Calculated properties

[GAM] NiSiP₂ (space group P4̄m2): calculated E_gap = 0.00 eV
[HISS+SOC] delta′-NbN (space group P63/mmc), +1.5% uniaxial strain along [11-20]: calculated E_gap = 0.00 eV; vs observed: unstrained NbN (Fm-3m): band gap 0 eV (a metal, no gap)
[HSE06 hybrid DFT] Al₇P₆Sb (space group Cm): calculated E_gap = 1.21 eV
[r2SCAN meta-GGA] La2YNi9 (space group R-3m), +3.38% shear strain between [0001] and [1-100]: calculated E_gap = 0.00 eV
[HSE06 hybrid DFT] Fe₂Co₅Zn (space group I4/mmm): calculated E_gap = 0.00 eV
[HSE06 hybrid DFT] Hf6Zn4InPb (space group I4/mmm), +1% biaxial strain in the (001) plane: calculated E_gap = 0.00 eV
[HSE06 hybrid DFT] UO3 (space group P212121): calculated E_gap = 3.79 eV; vs observed: UO3 (phase not stated): band gap 2.3 eV
[r2SCAN meta-GGA] YIn5AlN7 (space group R3m), +2% biaxial strain in the (0001) plane, other dimensions held: calculated E_gap = 0.89 eV
[GW (G₀W₀@r²SCAN)] SbS₂ (space group C2/m), -1.5% biaxial strain in the (001) plane: calculated E_gap = 1.72 eV
[r2SCAN meta-GGA] ZnSnBi2 (space group Pmmn), -1% uniaxial strain along [001]: calculated E_gap = 0.00 eV
[HSE06 hybrid DFT] Hg₃S₂Te (space group P6₃mc): calculated E_gap = 0.00 eV
[r2SCAN meta-GGA] Ni₃HgAlGa (space group Pmmm), -1% biaxial strain in the (001) plane: calculated E_gap = 0.00 eV
[r2SCAN meta-GGA] VGe2 (space group P6222), +2% biaxial strain in the (0001) plane, other dimensions held: calculated E_gap = 0.00 eV
[r²SCANh] Ca2CdPBi (space group Cmc21), -2.25% uniaxial strain along [100]: calculated E_gap = 0.84 eV
[HSE12] ZrTiGe₂Se₂ (space group P4mm): calculated E_gap = 0.00 eV
[r²SCAN+rVV10] MnFe₈Pt₂Pd (space group Amm2), +4.5% shear strain between [001] and [010] (remark: not the ground state): calculated E_gap = 0.00 eV
[HISS] PdNiGe₂ (space group P2₁/m), -3.6% uniaxial strain along [001]: calculated E_gap = 0.00 eV
[DFT-LDA] Ca₂PdIr₃Ge₂P₂ (space group C2): calculated E_gap = 0.00 eV
[HSE06+D3(BJ)] HfSn₂Te₆ (space group C2/m), -1.5% uniaxial strain along [001], other dimensions held: calculated E_gap = 0.00 eV
[HSE06 hybrid DFT] CuZn₂P₂O₈ (space group P1̄): calculated E_gap = 3.83 eV
[HSE06+D3(BJ)] CH₂ClI (space group Pna2₁), +0.5% biaxial strain in the (001) plane: calculated E_gap = 4.71 eV
[DFT (PBEsol)] Sc3Ga (space group Pm-3m): calculated E_gap = 0.00 eV
[r²SCAN+D3(BJ)+SOC] Na5NpO6 (space group C2/m), +2.25% biaxial strain in the (100) plane, other dimensions held: calculated E_gap = 1.22 eV
[HSE06 hybrid DFT] TiPtNiGa (space group F4̄3m): calculated E_gap = 0.00 eV
[DFT-LDA] As₂SeSBr₂ (space group Pm): calculated E_gap = 1.04 eV
[r²SCAN+SOC] LaRhIn₄Si₂ (space group P4/mmm): calculated E_gap = 0.00 eV
[HSE06 hybrid DFT] manganese aluminum germanide (space group Pmmn), spins up-up-down-down: calculated E_gap = 0.00 eV; vs observed: MnAlGe (P4/nmm): band gap 0 eV (metallic, no gap)
[DFT (PBEsol)] Pt₂CuSi (space group Fmmm): calculated E_gap = 0.00 eV
[TASK] Hg₂Zn₄S₃Se₃ (space group P3m1): calculated E_gap = 1.58 eV
[HSEsol] alpha-tungsten carbide, -1.2% uniaxial strain along [1-100]: calculated E_gap = 0.00 eV; vs observed: unstrained WC (P-6m2): band gap 0 eV (a metal, no gap)
[vdW-DF-cx] LaY2ScP4 (space group Imma), Imma order with 62% unlike pairs: calculated E_gap = 0.00 eV
[DFT (PBEsol)] Mg3HfTi2Ni6 (space group Cmmm): calculated E_gap = 0.00 eV